Computed values

We ran the Hubbard-I limit (on PBEsol, with multiplets scaled to measurement) on Ba2EuSbO6 in R-3 and found that its charge transfer energy ΔCT from the occupied bands to the 4f shell is 3.3 eV and its Ln valence from DFT+Hubbard-I is 3.